Calculated properties

Compound	Symmetry	lab value	Theory	Remark	Volume per atom [Å^3/atom]
Mn2Rh2CoIrSi2	P-4m2	-	DFT (r2SCAN)	-	12.7
Fe2Sr2OSe2F2	I4/mmm	-	DFT (r2SCAN)	-	17.3
ordered Sr2Sn0.5Si0.5O4	F222	-	DFT (PBEsol)	-	16.3
In6RhPt7Sc2	Pm	-	PET-OMat-S (machine-learned potential)	-	18.0
SrCaCo4Ga4	F222	-	DFT (PBEsol)	-	17.2
Ni6PdCo3	P21/m	-	EAM (force field)	-	11.4
ordered Nb2Co2GaSb0.5As0.5	I-4	-	DFT (PBEsol)	-	15.5
Hg2MgSTe2	P1	-	PET-OMat-S+D3(BJ) (machine-learned potential)	-	30.9
Ta10Nb3	P-1	-	DFT (PBEsol)	-	17.6
RhMnCl6	C2	-	r2SCAN+rVV10	-	22.2
Ag2YMg	P4/mmm	-	DFT (r2SCAN)	-	21.1
Pb3S2Se	Immm	-	DFT (PBEsol)	-	26.6
Cu2MnGe	Cmcm	-	DFT (r2SCAN)	doubtful	13.1
ordered W0.25Mo0.75	Fm-3m	-	optB88-vdW	-	15.8
Cu4La2P3	I-4m2	-	DFT (r2SCAN)	-	17.8
rock-salt LaN	Fm-3m	volume = 18.50 Å³/atom (diffraction)	PET-OMat-S (machine-learned potential)	-	18.7